| Crystal | Symmetry | Theory | Volume [Å³ per atom] | experimental value |
|---|---|---|---|---|
| TaWO₄ | Cmmm | GGA-PBEsol | 11.3 | - |
| 2H-SiC | - | GGA-PBE | 10.6 | volume 10.34 Å³/atom (diffraction) |
| TaNbAl6 | C2/m | GGA-PBEsol | 15.6 | - |
| epsilon-Fe | - | DFT-LDA | 9.6 | Fe (Im-3m): volume 11.73 Å³/atom (diffraction) |